hybrid DFT (HSE06) gives Lu3Li3Te2O12 (space group P1) a theoretical smallest direct gap of 5.42 eV and a mass per unit volume of 7.02 g/cm³. DFT (r2SCAN) predicts that Re2NbB (space group Pnma) has a net magnetization of 0.00 μB per atom. DFT (r2SCAN) gives Li2OsO3 (space group C2/m) a mass per unit volume of 7.84 g/cm³ and an E_coh of 4.94 eV atom⁻¹. DFT (r2SCAN) predicts that BeK3H5 (space group Pnma) has an ε_elec from r2SCAN of 2.58. DFT (r2SCAN) gives Pt2HgZn (space group P4/mmm) a net magnetization of 0.00 μB per atom. DFT (r2SCAN) gives Bi4NiMn4 (space group P63/mmc) a maximum local magnetic moment of 4.16 μ_B, a saturation magnetization of 0.94 T, an absolute spin polarisation at the Fermi level of 13 % and an energy of the lowest non-ferromagnetic order relative to the ferromagnetic state of 75 meV per magnetic atom. DFT (PBE) predicts that LuO2H2Cl (space group P21/m) has a mass per unit volume of 5.66 g/cm³, an E_compound − E_competing phases of 2 meV atom⁻¹ and an E_coh of 4.78 eV atom⁻¹. DFT (r2SCAN) gives OsTiP (space group Ima2) a mass per unit volume of 10.82 g/cm³, an E_compound − E_competing phases of 21 meV atom⁻¹, an E_coh of 6.31 eV atom⁻¹ and an electronic DOS g(E_F) of 0.46 per eV per atom. r²SCAN+U gives BaCo2O4 (space group P21) a V/N of 15.8 A^3/atom. DFT (r2SCAN) gives CoTcO3 (space group R3c) a maximum local magnetic moment of 2.46 μ_B, a saturation magnetization of 0.00 T and an energy of the lowest non-ferromagnetic order relative to the ferromagnetic state of -166.6 meV per magnetic atom. DFT (r2SCAN) gives LuOCl (space group C2/m) a formation energy of -3.35 eV atom⁻¹. Measurements on LuOCl (R-3m) find a formation enthalpy of -976.9 kJ/mol, or -3.375 eV/atom (powder, average of published experimental values). DFT (r2SCAN) gives Rh9Ca2B6 (space group P6/mmm) a net magnetization of 0.00 μB per atom. r²SCAN+rVV10 gives CsMnScSe3 (space group Cmcm) a maximum local magnetic moment of 4.05 μ_B, a saturation magnetization of 0.00 T and an energy of the lowest non-ferromagnetic order relative to the ferromagnetic state of -98.8 meV per magnetic atom. r²SCAN with independent particles and G0W0's gap, where absorption reaches 1 per μm predicts that GeP2 (space group Pbam) (gap: G0W0, wavelength: 589, thickness: 500) has an E(α = 1 μm⁻¹) of 2.33 eV. DFT (r2SCAN) predicts that GaCuBr4 (space group P-42c) has a V/N of 29.6 A^3/atom. DFT (r2SCAN) predicts that PdNi4LaAs3 (space group Cmcm) has a V/N of 15.6 A^3/atom. r²SCAN with spin-orbit coupling predicts that W2LuRbO8 (space group P-3m1) has a valence-band-edge spin splitting calculated with r²SCAN of 0.000 meV, an α_R (VBM, r2SCAN) of 0.00 eV Å, a r2SCAN spin splitting at the conduction band minimum of 0.000 meV, a r2SCAN Rashba coefficient α_R at the CBM of 0.00 eV Å and a r2SCAN VBM valley splitting of 0.000 meV. DFT (r2SCAN) predicts that ordered HfI0.5Cl2.5 (space group Amm2) has a net magnetization of 0.00 μB per atom. DFT (PBE) gives ZnLiPS4 (space group I-4) a mass per unit volume of 2.50 g/cm³, an E_compound − E_competing phases of -9 meV atom⁻¹ and an E_coh of 3.31 eV atom⁻¹. DFT (r2SCAN) predicts that ScCuTe2 (space group P3m1) has a mass per unit volume of 5.82 g/cm³, an E_compound − E_competing phases of 30 meV atom⁻¹ and an E_coh of 4.01 eV atom⁻¹. DFT (r2SCAN) gives Be3V2Ge (space group P63/mmc) (spin-paired calculation) a shear modulus of 152 GPa and a Young's modulus E of 354 GPa. BEEF-vdW predicts that CeSi2 (space group I41/amd) (remark: the magnetic order is undecided) has a maximum local magnetic moment of 0.54 μ_B, a saturation magnetization of 0.12 T, an absolute spin polarisation at the Fermi level of 45 % and an energy of the lowest non-ferromagnetic order relative to the ferromagnetic state of 2 meV per magnetic atom. DFT (PBE) predicts that SmNi2Sn2 (space group P21/m) has a formation energy of -0.52 eV atom⁻¹. r²SCAN+U predicts that Rb2WF6 (space group P-3m1) has a V/N of 16.7 A^3/atom. DFT (r2SCAN) gives Mn2ScO6H (space group Cm) a net magnetization of 0.00 μB per atom. DFT (r2SCAN) predicts that Na3Mn2NiP3 (space group Cmme) has a mass per unit volume of 3.49 g/cm³, an E_compound − E_competing phases of 50 meV atom⁻¹, an E_coh of 3.33 eV atom⁻¹ and an electronic DOS g(E_F) of 0.32 per eV per atom. r²SCAN+rVV10 predicts that Rb2CsP (space group Fm-3m) has a formation energy of -0.32 eV atom⁻¹. DFT (r2SCAN) predicts that Na2O2 (space group P-62m) has a mass per unit volume of 2.67 g/cm³ and an E_coh of 3.16 eV atom⁻¹. In the lab, it shows a density of 2.55 g/cm³ (hexagonal). DFT (r2SCAN) gives CoMnGe (space group F-43m) a net magnetization of 0.00 μB per atom. Experimentally, CoMnGe (TiNiSi type, Pnma) has a saturation moment per atom of 1.29 μB. DFT (r2SCAN) gives Be6Co6Hf (space group Immm) a net magnetization of 0.00 μB per atom. DFT (r2SCAN) predicts that inverse perovskite Sr3SbN has a theoretical smallest direct gap of 0.57 eV. When it is measured, the optical gap is 1.15 eV (at an unstated temperature, by diffuse reflectance, on a powder). DFT (r2SCAN) gives TiUNa2O6 (space group P21/c) a formation energy of -2.95 eV atom⁻¹.